* TiTaAl₂ (C2/m, #12), +1.5% uniaxial strain parallel to [010]: RPBE mean density of states in a window of roughly ±0.4 eV centred on EF 0.631 states/eV per atom
* L10 CoPt, collinear AFM, moments changing sign from one (100) plane to the next: DFT (PBEsol) mean density of states in a window of roughly ±0.4 eV centred on EF 1.545 states/eV per atom, largest local magnetic moment (spin contribution) 1.641 μ_B, energy difference ΔE relative to the calculation started from ferromagnetic (FM) order 97.40 meV per Co atom; vs lab value: CoPt (P4/mmm): ordered moment 1.7 μB (for Co, on a powder)
* 3R-copper indium oxide, (0001) biaxial strain, ε = +0.75%: PET-OMAD-S (machine-learned potential) (remark: without LO-TO splitting) highest-frequency Γ mode without LO–TO splitting 648 cm^-1; vs lab value: unstrained CuInO2 (3-layer polytype, R-3m): highest zone-centre phonon 678 cm⁻¹ (powder, Raman)
* cubic Laves phase lanthanum dialuminide (Fd-3m, #227), P = 4.5 GPa: DFT-LDA mean density of states in a window of roughly ±0.2 eV centred on EF 0.606 states/eV per atom
* Ti₂ZrC₃ (I4/mmm, #139): DFT (PBEsol) mean density of states in a window of roughly ±0.2 eV centred on EF 0.142 states/eV per atom, direction-averaged Drude plasma frequency 2.836 eV, intraband plasma frequency ωp (E ∥ ab) 2.778 eV, ωp ∥ c 2.949 eV, ρ × λ (directional average) 33.20 10⁻¹⁶ Ω m², ρ0λ within the basal plane 34.08 10⁻¹⁶ Ω m²
* ZnTe (F-43m), +2% biaxial strain in the (111) plane: HSE06 hybrid DFT theoretical band gap 1.57 eV; vs lab value: unstrained ZnTe (F-43m): band gap 2.26 eV
* Cd₃ZnSn₂O₈ (Pm, #6): DFT (PBEsol) a-axis length 5.469 Å, length of lattice vector b 3.171 Å, cell parameter along the c axis 9.914 Å, mass per unit volume 7.418 g/cc, nearest-neighbor distance averaged over all atoms 2.112 Å, angle β between the conventional lattice vectors a and c 90.05 deg
* TaWO₄ (Cmmm, #65): DFT (PBE) a-axis length 7.057 Å, length of lattice vector b 7.095 Å, cell parameter along the c axis 2.786 Å, mass per unit volume 10.21 g/cc, nearest-neighbor distance averaged over all atoms 2.007 Å